NbSiO4 (I-4m2)
functional: SCAN
N(E) within ~0.2 eV of EF: 0.535 states/eV per atom

HfZrNb2N4 (Pmm2), ε_biax = -1% in the (001) plane
functional: optB88-vdW
N(E) within ~0.2 eV of EF: 0.433 states/eV per atom

TiVMnFe (P4mm)
functional: PBE
remark: doubtful
N(E) within ~0.2 eV of EF: 0.279 states/eV per atom

MnCoGe (P63/mmc), ε_biax = +1% in the (0001) plane
functional: PBEsol
N(E) within ~0.2 eV of EF: 0.782 states/eV per atom
spin polarisation near the Fermi level: -9.57 %
maximum site-projected spin moment: 2.545 Bohr magnetons
ΔE vs. the undeformed cell: 3.180 meV atom⁻¹
half-trace of the in-plane stress tensor (compression negative): 4.549 GPa
measured: MnCoGe (hexagonal Ni2In-type, P63/mmc): ordered moment = 2.4 μB (for Mn, NMR)

AlCo3 (P-6m2), on the lattice of FeCo3
functional: PBE
N(E) within ~0.2 eV of EF: 0.772 states/eV per atom
average band velocity magnitude at EF: 2.887 10⁵ m/s
spin polarisation near the Fermi level: -43.17 %
maximum site-projected spin moment: 1.614 Bohr magnetons
direction-averaged Drude plasma frequency: 5.027 eV
intraband plasma frequency ωp (E ∥ ab): 5.258 eV

dhcp gold
functional: PBE
N(E) within ~0.2 eV of EF: 0.292 states/eV per atom

Y3Hf3CoHg2 (Amm2), -0.8% uniaxial strain parallel to [010]
functional: r2SCAN
N(E) within ~0.2 eV of EF: 1.160 states/eV per atom

Pt2Si3 (P63/mmc)
functional: r2SCAN
N(E) within ~0.2 eV of EF: 0.252 states/eV per atom

Pd3Au3Sn2 (Amm2)
functional: r2SCAN+rVV10
N(E) within ~0.2 eV of EF: 0.418 states/eV per atom

Ti2CuAl (P4/mmm), strained +5.4% in shear between [001] and [110]
functional: PBE
N(E) within ~0.2 eV of EF: 1.002 states/eV per atom

CsTiOSe (Pmm2)
functional: r2SCAN
N(E) within ~0.2 eV of EF: 0.159 states/eV per atom
average band velocity magnitude at EF: 1.583 10⁵ m/s
spin polarisation near the Fermi level: 84.91 %
maximum site-projected spin moment: 0.837 Bohr magnetons

Ti2TaNbN4 (P2/m), pressurized to 8 GPa
functional: PBE
N(E) within ~0.2 eV of EF: 0.432 states/eV per atom

AgCuGeTe3 (Cm)
functional: revTPSS
N(E) within ~0.2 eV of EF: 0.199 states/eV per atom

SiGe (P63/mmc)
functional: PBEsol
remark: doubtful
N(E) within ~0.2 eV of EF: 0.340 states/eV per atom

CuC2N2S2 (P-1), ε_biax = -1% in the (010) plane
functional: vdW-DF-cx
N(E) within ~0.2 eV of EF: 0.303 states/eV per atom
ΔE vs. the undeformed cell: 0.351 meV atom⁻¹
half-trace of the in-plane stress tensor (compression negative): -0.284 GPa

Pd3Co3Si2Ge (Pm)
functional: revTPSS
N(E) within ~0.2 eV of EF: 0.663 states/eV per atom
spin polarisation near the Fermi level: -49.38 %
maximum site-projected spin moment: 1.276 Bohr magnetons

CuGaBS4 (I-4)
functional: PBE
N(E) within ~0.2 eV of EF: 0.503 states/eV per atom

InCuH2O2 (C2), pressurized to 8 GPa
functional: PBEsol
N(E) within ~0.2 eV of EF: 0.104 states/eV per atom

AuCu2 (Fd-3m)
functional: PBE
N(E) within ~0.2 eV of EF: 0.335 states/eV per atom

TaCuAl2 (I4/mmm)
functional: WC
N(E) within ~0.2 eV of EF: 1.105 states/eV per atom
average band velocity magnitude at EF: 2.666 10⁵ m/s

LiPd2Zn (Fm-3m)
functional: PBE
N(E) within ~0.2 eV of EF: 0.179 states/eV per atom
average band velocity magnitude at EF: 10.18 10⁵ m/s
direction-averaged Drude plasma frequency: 6.107 eV
orientationally averaged ρλ figure of merit: 13.99 10⁻¹⁶ Ω m²

HfZrCN (P3m1)
functional: optB88-vdW
N(E) within ~0.2 eV of EF: 0.310 states/eV per atom
average band velocity magnitude at EF: 5.171 10⁵ m/s
shear modulus (VRH average): 148.8 GPa
polycrystalline Young's modulus (Hill): 370.6 GPa
elastic constant C11: 471.1 GPa
elastic constant C12: 152.0 GPa

SbFeO3 (R3m), +4.5% uniaxial strain parallel to [1-100]
functional: LDA
N(E) within ~0.2 eV of EF: 0.675 states/eV per atom
spin polarisation near the Fermi level: -68.75 %
maximum site-projected spin moment: 2.179 Bohr magnetons
ΔE vs. the undeformed cell: 10.66 meV atom⁻¹
uniaxial stress (tension positive): 6.782 GPa

Mo3Co (Pm-3n), on the lattice of Mo3Ir
functional: LDA
N(E) within ~0.2 eV of EF: 1.367 states/eV per atom
spin polarisation near the Fermi level: -19.58 %
maximum site-projected spin moment: 0.832 Bohr magnetons